Simulation summary

LaYFe2O6 (P4/mmm) by SevenNet-0 (machine-learned potential) -> average volume per atom 12 Å³ per atom
ordered Ge₀.₂₅Si₀.₇₅ (P3m1), -1% biaxial strain in the (10-10) plane by PET-OMat-S (machine-learned potential) -> average volume per atom 21 Å³ per atom
AlBN₂ (R3m) by HSE06@PBE -> calculated bandgap 4.5 eV
Nb₅N₆ (P6₃/mcm), +2% biaxial strain in the (11-20) plane by DFT-PBEsol -> average volume per atom 11 Å³ per atom; vs lab value: unstrained Nb5N6 (P63/mcm): volume 11.02 Å³/atom (diffraction)
tetragonal Ruddlesden-Popper Sr3Hf2O7 (I4/mmm), +2% uniaxial strain along [110] by DFT-PBEsol -> unit-cell parameter a 4.111 Å, c 20.71 Å, density ρ 6.944 g/cm^3, nearest-neighbor distance averaged over all atoms 2.178 Å, shortest bond length from Hf to its first coordination sphere 2.052 Å, longest Hf bond length in the first coordination shell 2.066 Å
AlSb (F-43m), -3.6% biaxial strain in the (001) plane by DFT-PBE -> average volume per atom 29 Å³ per atom; vs lab value: unstrained AlSb (F-43m): volume 28.86 Å³/atom (diffraction)
Au₃Cu₃Sn₂ (Amm2) by DFT-PBEsol -> unit-cell parameter a 4.339 Å, b 6.051 Å, c 10.08 Å, density ρ 12.78 g/cm^3, nearest-neighbor distance averaged over all atoms 2.656 Å, shortest bond length from Sn to its first coordination sphere 2.729 Å
V2Ti2CN (Pm) by MACE-MPA-0 (machine-learned potential) -> lowest optical phonon frequency at Γ (imaginary shown as negative) 82.08 cm^-1
ordered FeSe₀.₅S₀.₅ (Pmc2₁) by DFT (LDA) -> G_Hill 86.25 GPa, Hill-averaged Young's modulus 222.5 GPa
HfTaC₂ (P4̄m2), -2% biaxial strain in the (100) plane by vdW-DF -> calculated bandgap 0.0 eV
cubic SrTiO₃ by DFT-r2SCAN -> enthalpy of formation -3.5 eV atom⁻¹; vs lab value: formation enthalpy -1672.4 kJ/mol, or -3.4666 eV/atom (298 K)
YTaO₄ (Cmmm) by GW (G0W0@LDA) -> calculated bandgap 4.4 eV; vs lab value: YTaO4 (P2/c): optical gap 5.1 eV (at an unstated temperature, from absorption and luminescence, on a powder)
InGa₂N₃ (P3m1), +4.5% shear strain between [11-20] and [0001] by PET-OMat-S (machine-learned potential) -> energy difference ΔE with respect to the unstrained lattice 5.522 meV/atom, shear stress σ_s 2.982 GPa
siderite (FeCO₃) by r2SCAN+rVV10 (remark: not the ground state) -> largest local spin magnetic moment μ_spin 3.658 μ_B; vs lab value: ordered moment 5 μB (calcite type, for Fe, neutron diffraction)
Ba₂SrMn₂O₇ (I4/mmm) by DFT-r2SCAN -> magnetization M 0.5 Bohr magnetons per atom
Cd4SiS6 (Cc) by DFT-PBE -> average volume per atom 24 Å³ per atom; vs lab value: volume 22.78 Å³/atom (diffraction)
SrCeO₃ (P3m1) by PBE+U -> average volume per atom 16 Å³ per atom
IrAu (Pm3̄m) by DFT-r2SCAN -> magnetization M 0.5 Bohr magnetons per atom
SnSSe (R3m), on the lattice of MoSSe by RPBE -> electronic DOS in a window of about ±0.2 eV centered on the Fermi energy 0.557 states/eV per atom, mean Fermi velocity ⟨v_F⟩ 7.554 10⁵ m/s
CdPbO₂, two-dimensional (2D) nanosheet, +1% biaxial strain in its plane by DFT-PBEsol -> harmonic mean of the directional hole effective masses 0.554 mₑ, energy difference ΔE with respect to the unstrained lattice 1.463 meV/atom, mean normal membrane stress (tension positive) 0.594 N/m
GdCr₄Ga₂ (P4₂/mnm) by PBE+U -> enthalpy of formation 0.1 eV atom⁻¹
LaCoAl₂ (Cmmm), +3% biaxial strain in the (001) plane by DFT (LDA) -> electronic DOS in a window of about ±0.2 eV centered on the Fermi energy 0.902 states/eV per atom
VCrBr₆, two-dimensional (2D) nanosheet by DFT-PBEsol -> calculated bandgap 0.0 eV
CoRu2Cu (P-6m2) by PET-OMat-S (machine-learned potential) -> enthalpy of formation 0.2 eV atom⁻¹
delta′-Ti2N (I41/amd), at 7.5 GPa by DFT-PBEsol -> calculated bandgap 0.0 eV
RePt₃S₆Se₂ (P2/m) by DFT-PBE -> electronic DOS in a window of about ±0.4 eV centered on the Fermi energy 0.398 states/eV per atom, electron spin polarization in an energy window around E_F -0.40 %, largest local spin magnetic moment μ_spin 1.069 μ_B
PtZnGe₂ (P3̄m1) by PET-OMAD-S (machine-learned potential) -> lowest optical phonon frequency at Γ (imaginary shown as negative) 53.55 cm^-1
CsRbClI (P4mm), -2.4% biaxial strain in the (001) plane by DFT-PBEsol -> electron effective mass m* 0.38 mₑ
Ag₃AsSe₃ (R3c), at 4.5 GPa by DFT-r2SCAN -> volumetric strain -11.03 %
Pb₂ZrTiO₆ (I4/m) by MACE-MPA-0 (machine-learned potential) -> enthalpy of formation -2.5 eV atom⁻¹
AgAuSn₈ (C222) by DFT-r2SCAN -> enthalpy of formation 0.1 eV atom⁻¹
Hf₃NbTi₂C₆ (C2/m), -0.5% biaxial strain in the (001) plane by DFT-PBE -> longest Ti bond length in the first coordination shell 2.234 Å, ε_⊥ (normal to the (001) plane) 0.267 %